monoclinic InCoSi in P2_1/m, monoclinic was studied in PET-OMat-S (machine-learned potential) (remark: without LO-TO splitting), where its top zone-centre optical mode equals 400 cm-1.
orthorhombic AuRb3I4 in Cmmm, orthorhombic was studied in DFT-r2SCAN, where its mean high-frequency relative permittivity equals 2.863 and its static refractive index n(0) averaged over directions equals 1.692.
tetragonal V2ScYO8 in I-4m2, tetragonal was studied in DFT-PBEsol, where its mean high-frequency relative permittivity equals 4.714, its directionally averaged lattice thermal conductivity κ_L at 300 K equals 2.951 W/(m K), its lattice thermal conductivity perpendicular to the c axis at 300 K equals 2.759 W/(m K), its c-axis κ_lat at 300 K equals 3.337 W/(m K), its orientation-averaged phonon thermal conductivity at 300 K for isotopically pure material equals 2.953 W/(m K) and its static refractive index n(0) averaged over directions equals 2.171.
trigonal PbLaCsF6 in P3, trigonal was studied in DFT-PBEsol, where its computed bandgap energy equals 5.1 eV.
trigonal NbSnHf2Se8 in P3m1, trigonal was studied in rVV10, where its density of electronic states g(E) within roughly 0.4 eV on either side of the Fermi level equals 0.264 states/eV per atom.
orthorhombic NiHf2Si2 in Immm, orthorhombic was studied in DFT-r2SCAN, where its ΔE_f equals -0.9 eV atom⁻¹.
Within DFT-r2SCAN, hexagonal LaKS2 in P6_3/mmc, hexagonal is found to have an electron band mass of 0.75 m0.
cubic Pt3IrSi8 in Pm-3m, cubic was studied in MACE-MPA-0 (machine-learned potential), where its polycrystalline longitudinal sound velocity equals 4.811 km/s, its transverse wave speed c_T in a polycrystalline solid equals 1.891 km/s and its elastic Debye temperature θ_D equals 252.0 K.
Within HSE06+D3(BJ), monoclinic Sb4Se4Br3Cl in Cm, monoclinic is found to have a computed direct gap E_g,dir of 1.407 eV.
Within HLE17, trigonal Al2Ga3TlN6 in P3m1, trigonal is found to have an electron band mass of 0.19 m0.
Within r2SCAN+D3(BJ)-ATM, ZrGe2O6 in P-31m (+6.75% shear strain between [11-20] and [0001]) is found to have a computed direct gap E_g,dir of 4.094 eV.
Within DFT-PBEsol, tetragonal In2ZnTi in P4/mmm, tetragonal is found to have a direction-averaged ρλ of 16.40 10⁻¹⁶ Ω m², a product of resistivity and electron mean free path in the ab plane of 16.46 10⁻¹⁶ Ω m², a ρλ product along [001] of 16.28 10⁻¹⁶ Ω m², a Poisson's ratio (Voigt–Reuss–Hill average) of 0.253, a polycrystalline longitudinal sound velocity of 4.680 km/s and a transverse wave speed c_T in a polycrystalline solid of 2.692 km/s.
Zn3HfTi2N6 in C2/m was studied in DFT-HSE06, where its average volume per atom equals 10 Å³/atom.
Within DFT-PBEsol, ZrTi3Si4 in Pm is found to have a density of electronic states g(E) within roughly 0.2 eV on either side of the Fermi level of 0.301 states/eV per atom, an arithmetic mean of the Voigt and Reuss shear moduli of 101.1 GPa, an E_VRH of 248.8 GPa, a Poisson's ratio (Voigt–Reuss–Hill average) of 0.230, a polycrystalline longitudinal sound velocity of 7.815 km/s and a transverse wave speed c_T in a polycrystalline solid of 4.627 km/s.
ZnTl2Se4 in P-42m was studied in TASK, where its computed bandgap energy equals 0.8 eV.
Within DFT-HSE06, Si2N2O in Cmc21 is found to have a computed bandgap energy of 6.6 eV.
LaIr2GeSi in I4mm was studied in vdW-DF3-opt2, where its computed bandgap energy equals 0.0 eV.
monoclinic AlGa2AsSe3 in Cm, monoclinic was studied in DFT-HSE06, where its a-axis lattice constant equals 13.13 Å, its lattice parameter b equals 3.898 Å, its unit-cell edge length c equals 6.860 Å, its density equals 4.580 g/cm³, its average nearest-neighbor distance equals 2.391 Å and its angle β between the conventional lattice vectors a and c equals 98.84 degrees.
Within HSE12, tetragonal Ag4CoFePd6 in I4/mmm, tetragonal (remark: not the ground state) is found to have an average volume per atom of 16 Å³/atom.
Within HSEsol, tetragonal Zn2TiSi in P4/mmm, tetragonal (-2% biaxial strain in the (001) plane) is found to have a density of electronic states g(E) within roughly 0.2 eV on either side of the Fermi level of 0.213 states/eV per atom, a Fermi velocity averaged over the Fermi surface of 8.254 10⁵ m/s, an E(ε) − E(0) of 11.13 meV atom⁻¹ and a mean biaxial stress (tension positive) of -6.544 GPa.
monoclinic AuAgPt2 in P2/m, monoclinic (+2% biaxial strain in the (001) plane) was studied in HISS, where its lowest zone-center optical phonon frequency (negative if imaginary) equals 74.73 cm-1.
Within DFT-HSE06, cubic Li2O in Fm-3m, cubic is found to have a computed bandgap energy of 6.7 eV. In the lab, Li2O (Fm-3m) shows a band gap of 8.0 eV.
orthorhombic AlScN2 in Pmmn, orthorhombic (+1.5% uniaxial strain along [100]) was studied in PBEsol on HSE06 bands + spin-orbit coupling, where its isotropically averaged electron mobility μ_e at 300 K equals 238.6 cm2/V·s, its longitudinal electron mobility (parallel to stress, 300 K) equals 233.1 cm2/V·s, its average electron mobility perpendicular to the stress at 300 K equals 241.4 cm2/V·s, its μ_h (300 K, directional average) equals 154.5 cm2/V·s, its hole mobility along the stress direction at 300 K equals 111.0 cm2/V·s and its mean transverse hole mobility μ_h (⊥ loading axis, T = 300 K) equals 176.3 cm2/V·s.
tetragonal Cs2GeCl2I2 in I4/mmm, tetragonal (on the lattice of Cs2SnCl2I2) was studied in DFT-HSE06, where its computed bandgap energy equals 2.4 eV.